Computed values

SrPbHf2O6 (Fm-3m, no. 225)
functional: GGA-PBEsol
calculated electronic band gap: 3.08 eV

cubic perovskite strontium hafnate, at 9 gigapascals
functional: GGA-PBE
calculated electronic band gap: 3.83 eV
expt.: SrHfO3 (cubic perovskite, Pm-3m) at ambient pressure: band gap = 6.1 eV

Cd2SbTaAs4 (Pmm2, no. 25)
functional: r²SCAN
calculated electronic band gap: 0.00 eV

cesium silver antimony chloride double perovskite (Fm-3m, no. 225)
functional: r²SCAN
calculated electronic band gap: 1.52 eV

CuAu-ordered GaAs0.5Sb0.5 (P-4m2, no. 115), biaxial ε_∥ = -1.2%, (001) plane
functional: r²SCAN
calculated electronic band gap: 0.29 eV
expt.: unstrained GaAs0.5Sb0.5 (alloy, F-43m): band gap = 0.81 eV

β-gallium(II) sulfide (P6_3/mmc, no. 194)
functional: PBE+D3(BJ)
calculated electronic band gap: 1.53 eV
expt.: band gap = 2.53 eV

ordered Mg0.75Zn0.25O (Cmmm, no. 65), -1.6% uniaxial deformation along [010]
functional: GGA-PBE
calculated electronic band gap: 3.17 eV

BiSb3S2Te4 (Cm, no. 8), +1.6% uniaxial deformation along [100]
functional: PBE+D3(BJ)
calculated electronic band gap: 0.16 eV

SrMgSe2 (R-3m, no. 166), biaxial ε_∥ = -0.75%, (0001) plane
functional: GGA-PBE
calculated electronic band gap: 2.27 eV

Ru3PtPdNi (Pmm2, no. 25), biaxial ε_∥ = -1%, (001) plane
functional: GGA-PBE
calculated electronic band gap: 0.00 eV

ordered Ga0.25Al0.75N (Cm, no. 8), ordered variant in P3m1
functional: HSE06@PBE
calculated electronic band gap: 4.72 eV
expt.: Ga0.25Al0.75N (alloy, wurtzite, P63mc): band gap = 5.25 eV (film, 300 K, deep-UV photoluminescence)

AgInClBr (Amm2, no. 38), -0.5% uniaxial deformation along [100]
functional: LDA (VWN)
calculated electronic band gap: 0.90 eV

aluminum nitride (AlN) (P6_3/mmc, no. 194)
functional: GLLB-SC
calculated electronic band gap: 4.03 eV
expt.: AlN (phase not stated): band gap = 6.2 eV (298 K, second group's measurement, ±0.1 eV, optical absorption)

ordered Hf0.5Zr0.5O2 (P-4m2, no. 115), at 3 gigapascals
functional: GW (G₀W₀@PBEsol)
calculated electronic band gap: 5.99 eV

indium monotelluride (InTe) (C2/m, no. 12), biaxial ε_∥ = +0.75%, (001) plane
functional: HSE06@PBE
remark: doubtful: the step to a band edge, which was taken from another method's bands, may not hold here
calculated electronic band gap: 0.46 eV
expt.: unstrained InTe (tetragonal TlSe-type, I4/mcm): band gap = 0.4 eV (77 K, scanning tunnelling spectroscopy)

MnCd2S3 (I-4m2, no. 119)
functional: GGA-PBE
calculated electronic band gap: 1.12 eV

PbSnOF2 (Pmmn, no. 59)
functional: HSE06@PBE
calculated electronic band gap: 2.92 eV

In2Pd3Ge (R-3m, no. 166), in the unit cell of Ca2Pd3Ge
functional: GGA-PBEsol
calculated electronic band gap: 0.00 eV

BaCaZr2O6 (P4/mmm), at 2.5 GPa
functional: HSE06@PBE
calculated electronic band gap: 5.12 eV

PdNi3In2 (P-6m2, no. 187)
functional: RPBE
calculated electronic band gap: 0.00 eV

ZrVSe4 (Pc, no. 7)
functional: GGA-PBE
calculated electronic band gap: 0.00 eV

ScYN2 (P4/mmm)
functional: LAK
calculated electronic band gap: 0.67 eV

Al4HfTaC5 (R3m, no. 160)
functional: revTPSS
calculated electronic band gap: 0.00 eV

BST50 (BaSrTi2O6) (Amm2, no. 38)
functional: PBE0
calculated electronic band gap: 4.02 eV
expt.: Ba0.5Sr0.5TiO3 (alloy, Pm-3m): optical gap = 3.2 eV (film, spin-coated at 8000 rpm on Si(100), annealed 850 C, reflectance Tauc plot)